ZnNaAs (No. 129), on the lattice of NaFeAs / rSCAN / calculated energy gap 1.31 eV
α-aluminum trihydride / DFT-PBEsol / volume per atom 8.0 Å3/atom [lab value: AlH3 (Pnnm): volume = 9.52 Å³/atom (293 K, diffraction)]
lithium gallium disulfide (No. 122) / DFT-PBEsol / direction-averaged n(0) 2.240 / double refraction (n_e − n_o) 0.070
GeSi3 (No. 115), +3.6% biaxial strain in the (110) plane / PET-OMAD-S (machine-learned potential) / volume per atom 21.3 Å3/atom
wurtzite InN (P63mc), at 1.5 GPa / DFT-PBEsol / isotropic shear modulus μ (Hill approximation) 53.57 GPa / modulus of elasticity (Hill average) 142.9 GPa / elastic constant C11 221.8 GPa / elastic constant C12 115.2 GPa / elastic constant C13 96.07 GPa / elastic constant C33 228.7 GPa [lab value: InN (P63mc): C11 = 225 GPa (film, grazing-incidence inelastic x-ray scattering), C13 = 108 GPa (film, grazing-incidence inelastic x-ray scattering), C33 = 265 GPa (film, grazing-incidence inelastic x-ray scattering); InN (P63mc) at ambient pressure: C12 = 104 GPa (298 K)]
BaAlSiH (P3m1) / PET-OMAD-S (machine-learned potential) / volume per atom 20.4 Å3/atom
hcp elemental cadmium / PBE+D3 / volume per atom 21.7 Å3/atom [lab value: volume = 21.59 Å³/atom (diffraction)]
B2NAs (No. 115), +1% biaxial strain in the (001) plane / DFT-PBEsol / isotropic shear modulus μ (Hill approximation) 167.8 GPa / modulus of elasticity (Hill average) 390.7 GPa / elastic constant C11 413.0 GPa / elastic constant C12 47.62 GPa / elastic constant C13 101.4 GPa / elastic constant C33 423.6 GPa